First-principles data

rhombohedral Bi₂AuPd₃Sb₆ (R3̄, rhombohedral), (213̄1) slab
functional: DFT-r2SCAN
surface energy per unit area: 0.70 J/m2

PdBiSb (P213)
functional: DFT-r2SCAN
remark: with spin-orbit coupling
energy relative to competing phases: 45 meV atom⁻¹

triclinic MgCuTe₂Se₂O₁₀ (P1̄, triclinic)
functional: r²SCAN+U+rVV10
crystallographic density D_x: 5.10 g cm⁻³
energy relative to competing phases: 26 meV atom⁻¹

tetragonal PbCoWTa (P4/nmm, tetragonal)
functional: DFT-r2SCAN
modulus of rigidity: 36 GPa
E: 94 GPa

monoclinic Ti₃Ca₂O₈ (C2/m, monoclinic)
functional: DFT-r2SCAN
crystallographic density D_x: 3.66 g cm⁻³
energy relative to competing phases: 9 meV atom⁻¹
cohesive energy E_c: 6.56 eV atom⁻¹

tetragonal BiAg₂IF₄ (P4/mmm, tetragonal), (101) slab
functional: DFT-r2SCAN
remark: perhaps lowered by a distortion
surface energy per unit area: 0.34 J/m2

half-Heusler PtYSb
functional: DFT-r2SCAN
cell volume per atom: 23.8 Å³/atom
lab value: volume = 23.05 Å³/atom (diffraction)

rhombohedral Ni₂Sr₃O₆ (R3̄c, rhombohedral)
functional: DFT-r2SCAN
bulk modulus: 129 GPa

trigonal Bi₂PbCaTe₅ (P3m1, trigonal)
functional: DFT-r2SCAN
formation energy from the elements: -0.51 eV atom⁻¹

tetragonal Pb₂Tl₂Cu (P4bm, tetragonal)
functional: DFT-r2SCAN
magnetization M: 0.00 μB per atom

monoclinic Pd₂₁IrGe₈Te₆ (Cm, monoclinic), (001) slab
functional: PET-MAD, on structures that it relaxed and DFT didn't
remark: on the first side of (001), nearest to Ir
activation energy for dissociative chemisorption of H₂(g) (ML potential energies and geometries): 0.33 eV
MLIP transition-state energy for H₂ dissociation on MLIP-relaxed structures: 0.33 eV

Ba3PO4N (P21/c), (100) surface
functional: DFT-r2SCAN
ionisation potential from a semi-local functional: 2.85 eV
semilocal EA: -0.92 eV

monoclinic Al₄Cu₄TeS₇ (Pm, monoclinic)
functional: SCAN
crystallographic density D_x: 3.80 g cm⁻³

monoclinic Sb₂O₅ (P2₁, monoclinic)
functional: DFT-HSE06
magnetization M: 0.00 μB per atom

tetragonal PdTa₆SbSe (P4mm, tetragonal)
functional: rev-vdW-DF2
cell volume per atom: 18.9 Å³/atom

triclinic BiB₂AsO₆ (P1, triclinic)
functional: DFT-r2SCAN
r2SCAN electronic dielectric constant: 3.60